Computed values

In experiments on Ta2O5 (phase not stated), the formation enthalpy is -488.8 kcal/mol (298 K, combustion calorimetry). r²SCAN gives Ta2O5 [Pmmn] (remark: doubtful: it includes the strain energy of another functional's geometry) a formation energy from the elements of -3.1 eV/atom.
LAK gives Co3Rh [No. 187] (20 GPa) a mean density of states in a window of roughly ±0.4 eV centred on EF of 0.773 states/eV per atom and a highest spin moment of any atom of 1.884 μB.
LDA gives Sn5GeSi10 [No. 3] a volume per atom of 24 Å^3/atom.
PET-OMAD-S (machine-learned potential) predicts that InYN2 [No. 129] has a bulk modulus K of 160 GPa.
Experiment gives NaBr (Fm-3m) a band gap of 7.1 eV. PBE+D3(BJ) gives rocksalt sodium bromide [No. 225] a calculated lowest direct band-gap energy E_dir of 4.260 eV.
LDA gives Cu2Au [No. 164] (-2% [0001] uniaxial strain) a lowest zone-center optical phonon frequency (negative if imaginary) of 84.72 1/cm.
MACE-MPA-0 (machine-learned potential) gives ZrHfSiGe [No. 6] a volume per atom of 18 Å^3/atom.
HSE03 predicts that V2KO5 [No. 59] has a calculated band-gap energy of 1.0 eV.
PET-MAD-S 1.6 (machine-learned potential) predicts that In2GaAsSb2 [Pm] has a Debye temperature ΘD from the average sound velocity of 220.5 K.
r²SCAN gives an atomically thin sheet of Sn3HfSe6S2 (ε_biax = +1.5% in plane) (remark: doubtful) a hole effective mass mh* harmonically averaged over directions of 0.483 m_0.
Stillinger-Weber (force field) gives ZnCd2S2Se [No. 156] a G_VRH of 36.19 GPa, a modulus of elasticity (Hill average) of 92.70 GPa, an elastic constant C11 of 123.2 GPa, an elastic constant C12 of 44.90 GPa, an elastic constant C13 of 42.80 GPa and an elastic constant C33 of 126.6 GPa.
Measurements on PdSi (Pnma) find a volume of 14.51 Å³/atom (diffraction). SevenNet-l3i5 (machine-learned potential) predicts that MnP-type palladium monosilicide has a volume per atom of 15 Å^3/atom.